{"compound": "SnPbO2", "space_group": "P4/nmm, No. 129", "system": "2D sheet, 2 layers thick", "method": "LDA", "E_vac − E_CBM [eV]": 3.84}
{"compound": "CoNiB2", "space_group": "P21/m", "system": "(100) surface, 11.1 Å film", "method": "PBEsol", "mean distance to the closest neighbouring atom [Å]": 1.918, "slab thickness d between the centres of the outermost atoms [Å]": 9.745, "closest atom–atom distance [Å]": 1.702}
{"compound": "TiVCo2Si2(010) slab", "space_group": "P2_1/m, No. 11", "system": "3.6 Å thin film", "method": "PBEsol", "remark": "doubtful: it includes the strain energy of another functional's geometry", "surface formation energy [J/m²]": 2.71}
{"compound": "BiAsSe2Te", "space_group": "R3m", "system": "sheet, 2 layers", "method": "LDA", "CBM effective mass [m0]": 0.08}
{"compound": "BP", "space_group": "P6_3/mmc, No. 194", "system": "2D sheet, 2 layers thick", "method": "LDA", "harmonic mean of the directional hole effective masses [m0]": 0.124}
{"compound": "Hf4Zr2C3N3", "space_group": "C2/m, No. 12", "method": "LDA", "mass density [g cm⁻³]": 11.49, "mean distance to the closest neighbouring atom [Å]": 2.252, "lattice parameter along the a axis [Å]": 12.10, "b lattice parameter [Å]": 3.175, "c lattice constant [Å]": 7.694, "lattice angle β of the conventional cell [°]": 107.6}
{"compound": "LiGaS2", "space_group": "R3m", "system": "neutral Ga vacancy, 28-atom cell", "method": "PBE+D3(BJ)", "remark": "doubtful: the moment doesn't fit the electron count, so bands are partly filled on this k-mesh", "total spin moment ms of the cell [μ_B]": 1.224, "largest on-site spin moment [μ_B]": 0.584}
{"compound": "α-Rh2O3", "system": "nickel-on-rhodium substitution, substitution level 1/16", "method": "PBEsol", "substitution energy [eV]": -0.30}
{"compound": "TaNbS3Se", "space_group": "P3m1, No. 156", "method": "PBE+D3(BJ)", "remark": "doubtful", "mean density of states in a window of roughly ±0.4 eV centred on EF [states/eV per atom]": 0.654}
{"compound": "Si-III(001) slab", "system": "d_slab = 10.0 Å, hydrogen termination", "method": "rev-vdW-DF2", "E_vac − E_CBM [eV]": 3.84}
{"compound": "3C-SiC", "space_group": "F-43m, No. 216", "system": "neutral carbon-on-silicon antisite, periodic cell with 54 atoms", "method": "PBEsol", "calculated widest gap in the density of states around EF [eV]": 1.229, "calculated HOMO-LUMO gap [eV]": 1.229, "experiment": "undoped SiC (3C, F-43m): band gap 2.23 eV (300 K)"}
{"compound": "Be2Cd4ZnHgSe8", "space_group": "Cm, No. 8", "method": "PBE", "formation energy from the elements [eV atom⁻¹]": -0.55}
{"compound": "β-Si3N4(0001) slab", "space_group": "P6_3/m, No. 176", "system": "7.3 Å thin film", "method": "PBE+D3(BJ)", "IP [eV]": 5.76}
{"compound": "alpha-SnS", "system": "2D sheet, 3 layers thick", "method": "HSE06@PBE", "E_vac − E_CBM [eV]": 3.24, "experiment": "SnS (Pnma): electron affinity 3.65 eV (single crystal, 300 K, XPS and IPES)"}
{"compound": "Mg2AlB6", "space_group": "Cmmm, No. 65", "method": "r2SCAN", "mean density of states in a window of roughly ±0.4 eV centred on EF [states/eV per atom]": 0.142}
{"compound": "CoNiGeSi", "space_group": "Pmc21", "method": "PBE", "mean density of states in a window of roughly ±0.2 eV centred on EF [states/eV per atom]": 0.352}
{"compound": "fcc Ru", "system": "neutral nitrogen interstitial defect, periodic cell with 27 atoms", "method": "PBE", "mean density of states in a window of roughly ±0.4 eV centred on EF [states/eV per atom]": 1.016}
{"compound": "pyrite-type PtSb2", "space_group": "Pa-3", "system": "Ga substituting for Sb, 1 in 32", "method": "r2SCAN", "substitution energy [eV]": 0.74}
{"compound": "BaNi2As2(001) slab", "space_group": "C2/m, No. 12", "system": "3.9 Å thin film", "method": "PBE", "E_vac − EF [eV]": 4.35}
{"compound": "rock-salt CsBr(001) slab", "space_group": "Fm-3m, No. 225", "system": "3.6 Å thin film", "method": "LDA", "E_vac − E_CBM [eV]": 0.57}
{"compound": "BiInS3", "system": "germanium-on-indium substitution in a sheet, substitution level 1/7", "method": "PBEsol", "remark": "doubtful", "IP [eV]": 5.55}
{"compound": "GaAl5P3As3", "space_group": "P3m1, No. 156", "system": "neutral interstitial phosphorus, periodic cell with 48 atoms", "method": "HSE06", "calculated HOMO-LUMO gap [eV]": 0.000}
{"compound": "WSiC2", "space_group": "P63mc", "system": "neutral Cu interstitial, 32-atom cell, from the pure elements", "method": "PET-OMat-S (machine-learned potential)", "E_f [eV]": 1.45}
{"compound": "In2SbAs", "space_group": "P-4m2", "system": "under +2% of biaxial strain in the (001) plane", "method": "HSEsol", "remark": "doubtful: the step to a band edge, which was taken from another method's bands, may not hold here", "calculated widest gap in the density of states around EF [eV]": 0.286, "calculated HOMO-LUMO gap [eV]": 0.286, "experiment": "InAs0.50Sb0.50 (alloy, zinc blende, F-43m): band gap 0.11 eV (film, 5 K, magneto-infrared transmission)"}